Simulation summary

We ran HSE06 on orthorhombic Bi4S3OTe2 (C222) and found that its calculated band-gap energy is 0.0 eV. When the (100) surface of TaNb2Si2 (P4/mbm) (13.4 Å film) is calculated with SOGGA (remark: doubtful: it includes the strain energy of another functional's geometry), the surface energy per unit area is 2.9 J/m^2. When tetragonal SrHfIr2Al (I-4m2) is calculated with SevenNet-0 (machine-learned potential), the VRH shear modulus G is 28.79 GPa, the E_VRH is 79.65 GPa, the elastic tensor component C11 is 135.7 GPa, the elastic tensor component C12 is 84.50 GPa, the elastic tensor component C13 is 108.0 GPa and the elastic tensor component C33 is 186.6 GPa. We ran HISS on a sheet of orthorhombic ScSeCl (Pmmn) (layer count 1) and found that its calculated band-gap energy is 2.8 eV. When orthorhombic ordered K0.6Na0.4I(010) (Immm) (10.3 Å slab) is calculated with PBEsol, the E_vac − E_CBM is 1.9 eV. We ran MACE-MPA-0 (machine-learned potential) on a neutral S vacancy defect (Va_{S}) (site 1 of 8) in trigonal Ta2WVS8 (P3m1) (36 atoms per supercell, pure elements as reference) (remark: doubtful: it includes the strain energy of another functional's geometry) and found that its formation energy E_f is 2.4 eV. When hexagonal Mg3Y3Au2Ag (P-62m) is calculated with MACE-MPA-0 (machine-learned potential), the average volume per atom is 23 Å³ per atom. We ran HSE06 on monoclinic Pd2Au3Sn2(100) (C2/m) (13.8 Å slab) and found that its calculated band-gap energy is 0.0 eV. When monoclinic Zr5Ni2 (C2/c) is calculated with r²SCAN+rVV10, the calculated band-gap energy is 0.0 eV. When Bi incorporated on the Ge sublattice (Bi_{Ge}) (5-fold site) in tetragonal ZrNi2Ge3 (I4/mmm) (substituted fraction x = 1/12) is calculated with PBEsol, the D(E) averaged from about 0.4 eV below to about 0.4 eV above EF is 0.427 states/eV per atom. We ran optB88-vdW on monoclinic Ga5AlP4As2(010) (Cm) (5.8 Å slab) and found that its E_vac − E_CBM is 5.0 eV. We ran r2SCAN on monoclinic PtNiCu2Al6(010) (Cm) (4.1 Å slab) and found that its D(E) averaged from about 0.2 eV below to about 0.2 eV above EF is 0.469 states/eV per atom. When cubic RhPtNiGa(110) (F-43m) (8.4 Å slab) is calculated with HSE06 (remark: doubtful), the WF is 4.7 eV. We ran rSCAN on a neutral B vacancy defect (Vac_{B}) in cubic AlB3N4 (P-43m) (cell size N_atoms = 32) and found that its total spin magnetic moment of the cell is 3 μB and its largest local spin magnetic moment μ_spin is 0.451 μB. When Ta incorporated on the Ca sublattice (Ta_{Ca}) in infinite-layer CaCuO2 (substituted fraction x = 1/8) is calculated with r2SCAN, the D(E) averaged from about 0.4 eV below to about 0.4 eV above EF is 0.193 states/eV per atom. We ran r2SCAN on rhombohedral Zn3Al2Te6 (R3) and found that its average electron effective mass is 0.17 mₑ. When a neutral Fr vacancy defect (Vac_{Fr}) in cubic FrCdCl3 (Pm-3m) (40 atoms per supercell, pure elements as reference) is calculated with r2SCAN, the formation energy E_f is 6.1 eV. When Ta incorporated on the Ti sublattice (Ta_{Ti}) in tetragonal TiNbCo4Al2 (P-4m2) (substituted fraction x = 1/4) is calculated with OFR2, the D(E) averaged from about 0.4 eV below to about 0.4 eV above EF is 0.842 states/eV per atom. When H incorporated on the O sublattice (H_{O}) (site 4 of 4) in monoclinic SrGa4O7 (C2/c) (substituted fraction x = 1/14) is calculated with HSE06, the calculated width of the largest electronic gap close to EF is 4.600 eV and the calculated electronic gap between occupied and empty levels is 0.000 eV. We ran PBEsol on tetragonal Mn2Ge(001) (I4/mmm) (6.1 Å slab) and found that its D(E) averaged from about 0.2 eV below to about 0.2 eV above EF is 0.776 states/eV per atom, its spin polarization near the Fermi level is 29.56 % and its largest local spin magnetic moment μ_spin is 2.719 μB. When NbVO5 (P21/m) is calculated with r²SCAN+D3(BJ), the average electron effective mass is 2.06 mₑ. We ran r2SCAN on a neutral Rh-on-Al antisite (Rh_{Al}) in hexagonal Nb2RhAl3 (P6_3/mmc) (36 atoms per supercell, pure elements as reference) and found that its formation energy E_f is 0.5 eV. When rhombohedral LiAlO2 (R3m) is calculated with LDA, the average volume per atom is 10 Å³ per atom. Experimentally, LiAlO2 (P41212) has a volume of 10.52 Å³/atom (diffraction). When cubic MnCu2Ga (Fm-3m) is calculated with SevenNet-l3i5 (machine-learned potential), the lowest zone-centre optic mode frequency (negative when imaginary) is 133.1 cm-1. We ran PBEsol on orthorhombic HgSe(001) (Pmmn) (6.4 Å slab) and found that its mean distance to the closest neighbouring atom is 2.508 angstrom, its film thickness t from the outermost nuclear positions is 3.530 angstrom and its closest atom–atom distance is 2.489 angstrom. We ran r2SCAN on neutral interstitial Zr (Zr_{i}) in hexagonal Zr2Ga (P6_3/mmc) (gallium-rich, 36 atoms/cell) and found that its formation energy E_f is 5.3 eV. When monoclinic SrCaMg5Ag (Pm) is calculated with HSE06, the calculated band-gap energy is 0.0 eV. When As incorporated on the Si sublattice (As_{Si}) in hexagonal SmCuSi (P6_3/mmc) (substituted fraction x = 1/8) is calculated with PBEsol (remark: doubtful), the spin polarization near the Fermi level is 82.86 % and the total spin magnetic moment of the cell is 43.89 μB. We ran r2SCAN on hexagonal IrZnGa(10-10) (P-62m) (8.2 Å slab) and found that its surface energy per unit area is 1.5 J/m^2. When P incorporated on the O sublattice (P_{O}) in rhombohedral Sr4IrO6 (R-3c) (substituted fraction x = 1/24) is calculated with r2SCAN, the unit-cell parameter a is 9.684 angstrom, the lattice parameter c is 12.11 angstrom, the average distance from the dopant site to its nearest neighbor is 1.706 angstrom and the change in average atomic volume is 2.152 %. When hexagonal Ta2BP (P6_3/mmc) is calculated with r²SCAN+SOC, the calculated band-gap energy is 0.0 eV. When monoclinic Mg2BeHg9S6Te6 (Cm) is calculated with r2SCAN, the mean Be NN distance is 2.091 angstrom and the mean Mg NN distance is 2.413 angstrom.